First-principles data

HgZn₂SeTe₂ [Cm], Al_Hg defect, at a (10-10) biaxial strain of +4.5% (ordered structure's axes), site fraction 1/4 by r2SCAN => calculated widest DOS gap near the Fermi level E_F 0.223 eV, calculated gap between the highest occupied and lowest unoccupied levels 0.000 eV
Re₄As₆S₃ [R3m], vanadium substituting for Re (next to 3 As, 3 Re and 3 S), 1-in-8 replacement by PBE => density of states within about 0.4 eV of the Fermi energy 0.282 states/eV per atom
cuprite (Cu₂O), neutral Hᵢ defect, supercell size: 24 atoms, chemical potential limit: O-rich by PBEsol => E_f 1.13 eV
Ti₇C₃N₄ [R3m] by MACE-MPA-0 (machine-learned potential) => formation energy -1.42 eV per atom
Si₃C [R3m], (11-20)-oriented surface, film 6.6 angstroms in thickness by PBEsol => electron work function 4.81 eV
vanadium selenide VSe₂ [P-3m1], Cl_Se defect, +1.5% (0001) epitaxial strain, dopant fraction 1/16 by PBE+D3(BJ) => a-axis lattice constant 3.342 Å, unit-cell parameter c 5.953 Å, doped-site bond distance d_avg, averaged over the 3 nearest neighbours 2.488 Å, atomic volume change ΔΩ/Ω_0 0.641 %
indium gallium aluminum nitride In₂Ga₃AlN₆ [P3m1], neutral V_In defect (site 1 of 2), supercell size: 36 atoms by r2SCAN+D4 => total spin moment per cell 3 μB, maximum site-projected spin moment 0.570 μB
Ca₃NAs [Pm-3m] by HSE06@PBE => calculated band gap 1.78 eV
wurtzite CdSe, (11-20)-oriented surface, film 8.6 angstroms in thickness by HSE06@PBE => E_vac − E_VBM 6.38 eV [experiment: CdSe (P63mc): ionisation energy = 6.62 eV (photoemission)]
TaNb4N5 [P-6m2] by r2SCAN+rVV10 => density of states within about 0.4 eV of the Fermi energy 0.112 states/eV per atom
lead selenide PbSe [Cmcm], isolated sheet, 3-layer by HSE06@PBE => conduction band minimum below the vacuum level 3.35 eV [experiment: PbSe (Fm-3m): electron affinity = 4.2 eV]
Li3AgCl3Br [I4mm], (100) surface, 7.8 Å film by PBE => calculated band gap 2.77 eV